SnGeSi4 (P3m1) / PET-OMat-S (machine-learned potential) / elastic constant C44: 40.39 GPa / Poisson's ratio (Hill average): 0.229 / Vickers hardness (empirical estimate): 6.840 GPa / longitudinal speed of sound in a polycrystal: 5.974 km/s / transverse speed of sound in a polycrystal: 3.541 km/s / elastic Debye temperature: 409.0 K
Au₄MnTi (C2/m) / HSE06 / calculated band gap: 0.00 eV
WZrGeSi₃ (P4mm), cell parameters taken from TaWGeSi₃ / HSE06 / calculated band gap: 0.00 eV
PtBa (R3̄m) / LAK / volume: 39.9 Å³/atom [observed: PtBa (P63/mmc): volume 30.01 Å³/atom (293 K, diffraction)]
Sc₂ZnGeO₆ (P3̄m1) / rVV10 / formation energy: -2.36 eV/atom
MgPb2Ge2S5 (R3m) / GW (G₀W₀@PBEsol) / calculated band gap: 0.33 eV
CuRbSe (P6̄m2) / r2SCAN / volume: 26.1 Å³/atom
In₂Co₂Sr (I4/mmm), cell parameters taken from SrIr₂In₂ / r2SCAN / magnetic moment: 0.67 μB/atom
ordered Ga₀.₅Al₀.₅N (P4/mmm), +2% equibiaxial strain in (100), other strain components zero / rMS-RPBEl / calculated band gap: 0.90 eV
Hg₄SSe₂Te (Pmm2) / optB86b-vdW / calculated band gap: 0.00 eV
Sc₂MgSe₄ (R3̄m) / r2SCAN+rVV10 / calculated smallest direct gap: 2.190 eV [observed: Sc2MgSe4 (Fd-3m): band gap 2.3 eV (powder, optical absorption)]
Ni₂HfSi₂ (I4/mmm) / PBEsol / formation energy: -0.83 eV/atom
AuLaGe₂ (R3̄m) / PBEsol / Poisson's ratio (Hill average): 0.329 / longitudinal speed of sound in a polycrystal: 3.858 km/s / transverse speed of sound in a polycrystal: 1.947 km/s / elastic Debye temperature: 234.7 K
HfBaN₂ (P4/nmm) / PET-MAD-S 1.6 (machine-learned potential) (remark: without LO-TO splitting) / highest zone-center phonon: 703 cm-1
AuCa₂ (Cmce), under uniaxial strain of +1% in the [100] direction / rMS-RPBEl / volume: 36.1 Å³/atom
GdCsS₂ (P6₃/mmc) / r2SCAN / magnetic moment: 1.75 μB/atom
Cu3Au-type SnPt₃ / WC / volume: 16.4 Å³/atom [observed: volume 16.00 Å³/atom (diffraction)]
Pt₄Ti₂HfP₄ (I4̄2m) / BEEF-vdW (remark: doubtful: it includes the strain energy of another functional's geometry) / formation energy: -0.67 eV/atom
TiAgNaRb₂Te₄ (C222) / PBEsol / electron effective mass: 1.06 m_e
Li₄K₂AsSb (Pmm2) / HSE06 / calculated band gap: 1.39 eV
ZrNi2Sn (Fm-3m) / HSE06 / calculated band gap: 0.00 eV [observed: band gap 0 eV (Heusler, a metal, no gap)]
TaHf₃N₄ (Pmm2), under uniaxial strain of +2.25% in the [100] direction / PBEsol / density of states within about 0.2 eV of the Fermi level: 0.304 states/eV per atom / energy relative to the unstrained cell: 8.511 meV/atom / uniaxial stress, positive in tension: 10.67 GPa
AgCd2InS4 (I-42m) / LDA (VWN) / calculated band gap: 0.45 eV
ordered W₁.₅Mo₀.₅Co (Fmm2) / r2SCAN / density: 15.22 g/cm³ / mean distance to the nearest neighbour: 2.476 Å / lattice constant a: 4.746 Å / lattice constant b: 8.422 Å / lattice constant c: 8.355 Å / mean distance from the W site to its 15 nearest neighbours: 2.878 Å